DFT results

PBEsol gives CoSn₄ (space group Ccce) (remark: without LO-TO splitting) a highest zone-center phonon frequency of 201 cm⁻¹.

r²SCAN gives Au₇Si (space group Fm3̄m) a volume of 17.3 Å³ per atom.

r2SCAN+D3(BJ) gives KNa₂SbO₄ (space group I4̄2m) a mean electron effective mass of 0.47 electron masses.

LDA gives TiRuRhSn (space group F-43m) (remark: without LO-TO splitting) a highest zone-center phonon frequency of 209 cm⁻¹.

As measured, In0.5Al0.5N (alloy, wurtzite, P63mc) has an optical gap of 2.56 eV (film, sputtered on sapphire, degenerate n-type 10^20-10^21 cm-3, Burstein-Moss shifted). HSE06 gives ordered In₀.₅Al₀.₅N (space group R3m) (under biaxial strain of +1.6% in the (101̄0) plane, other dimensions fixed) a computed band gap of 1.74 eV.

MACE-MPA-0 (machine-learned potential) gives Nb₂Os₃Sn₂ (space group R3m) a formation energy of -0.01 eV per atom.

B1WC predicts that cubic lanthanum oxyfluoride (space group F4̄3m) has a computed smallest direct gap of 6.561 eV.

LDA predicts that zirconium trisulfide (ZrS₃) (space group P2₁/m) (uniaxial [100] strain of +2%, laterally clamped) has a lowest optical phonon at the zone centre (negative if imaginary) of 78.06 cm⁻¹.

rigid-ion Morse (force field) predicts that MgSc₂GeO₆ (space group P3̄m1) ((0001) plane strained biaxially by +1.6%) (remark: without LO-TO splitting) has a highest zone-center phonon frequency of 916 cm⁻¹.

PBEsol predicts that TiW (space group P4/nmm) has a bulk modulus of 187 GPa.

r²SCAN predicts that BaSnHgO2Cl2 (space group Cm) (on the lattice of SnPbHgO2Cl2) (remark: without LO-TO splitting) has a highest zone-center phonon frequency of 559 cm⁻¹.

r²SCAN predicts that YGe₃ (space group Cmcm) ((010) plane strained biaxially by +0.8%) has a volume of 20.9 Å³ per atom.

Experiment gives TiO2 (I41/amd) a thermal conductivity of 13.9 W/(m K) (film, 345 nm, in the basal plane, 295 K, beam-offset time-domain thermoreflectance) and a thermal conductivity of 4.3 W/(m K) (film, 345 nm, along c, 295 K, time-domain thermoreflectance). Experiment gives TiO2 (anatase, I41/amd) a thermal conductivity of 5.7 W/(m K) (300 nm polycrystalline sputtered film, through-thickness, electrical conductivity below 3 S/m, pulsed light heating thermoreflectance). PBEsol gives anatase titanium dioxide (space group I4₁/amd) ((100) plane strained biaxially by +1%) a lowest optical phonon at the zone centre (negative if imaginary) of 122.7 cm⁻¹, a mean lattice thermal conductivity at 300 K of 8.699 W/(m K), a lattice thermal conductivity across the c axis at 300 K of 10.47 W/(m K), a lattice thermal conductivity along the c axis at 300 K of 5.153 W/(m K) and a mean lattice thermal conductivity at 300 K with a single isotope of each element of 8.724 W/(m K).

r²SCAN gives BaCuGaSi2 (space group I-4m2) a lowest optical phonon at the zone centre (negative if imaginary) of 46.98 cm⁻¹.

PBEsol gives Mg₂TiGeO₆ (space group C2/m) a formation energy of -2.51 eV per atom.

r2SCAN+D3(BJ) gives Zn₄SeS₃F₄ (space group P1) a volume of 19.1 Å³ per atom.

evGW@r2SCAN predicts that silver metaborate (AgBO₂) (space group I4̄2d) has a computed smallest direct gap of 4.014 eV.

PBEsol gives Ta₂W₂Nb (space group C2/m) a density of states within about 0.2 eV of the Fermi level of 0.852 states/eV per atom, a shear modulus (Hill average) of 65.91 GPa, a Young's modulus (Hill average) of 181.3 GPa, a Poisson's ratio (Hill average) of 0.375, a longitudinal speed of sound in a polycrystal of 4.494 km/s and a transverse speed of sound in a polycrystal of 2.007 km/s.

PBEsol predicts that CSi3 (space group Cmcm) has a density of states within about 0.2 eV of the Fermi level of 0.217 states/eV per atom.

PBEsol gives TiNbAl (space group Imm2) a volume of 16.5 Å³ per atom.

EV93 gives K₂ZnO₂ (space group I4/mmm) a mean electronic relative permittivity of 2.726, a long-wavelength refractive index (mean over directions) of 1.651 and a birefringence (extraordinary less ordinary index) of 0.117.

Experiment gives Si (diamond, Fd-3m) a thermal conductivity of 1.5 W/(cm K). PBEsol predicts that silicon (Si) (space group C2/m) has a lowest optical phonon at the zone centre (negative if imaginary) of 71.03 cm⁻¹, a mean lattice thermal conductivity at 300 K of 47.51 W/(m K) and a mean lattice thermal conductivity at 300 K with a single isotope of each element of 48.95 W/(m K).

r²SCAN gives Ti₂NP (space group R3m) a volume of 12.1 Å³ per atom.

AM05 predicts that Cs2PdH3Cl (space group Amm2) has a mean electron effective mass of 0.46 electron masses.

PBEsol predicts that TiNi2Si (space group P63/mmc) (on the lattice of ScNi2Si) has a computed band gap of 0.00 eV.

SevenNet-l3i5 (machine-learned potential) predicts that Sc₂CrN₃ (space group I4/mmm) (remark: not the ground state) has an elastic constant C44 of 97.64 GPa, a Poisson's ratio (Hill average) of 0.224, a longitudinal speed of sound in a polycrystal of 7.849 km/s, a transverse speed of sound in a polycrystal of 4.679 km/s and an elastic Debye temperature of 700.4 K.

PBEsol gives MoRh₆Al (space group P4/mmm) a volume of 13.6 Å³ per atom.

PET-MAD-S 1.6+D3(BJ) (machine-learned potential) gives Hf2PtSe4Te2 (space group Cm) a volume of 25.5 Å³ per atom.

PET-OMAD-S (machine-learned potential) predicts that Cd₂Mg₃S₃Se₂ (space group Imm2) has a formation energy of -1.04 eV per atom.

vdW-DF3-opt1 gives Zr₄Rh₄Bi₃Sb (space group P4̄3m) a formation energy of -0.79 eV per atom.

Experiment gives MgO (magnesia, Fm-3m) a band gap of 7.8 eV. HSE06 predicts that B3 magnesium oxide has a computed smallest direct gap of 5.263 eV.

HSE06 gives perovskite potassium magnesium fluoride a computed band gap of 9.46 eV.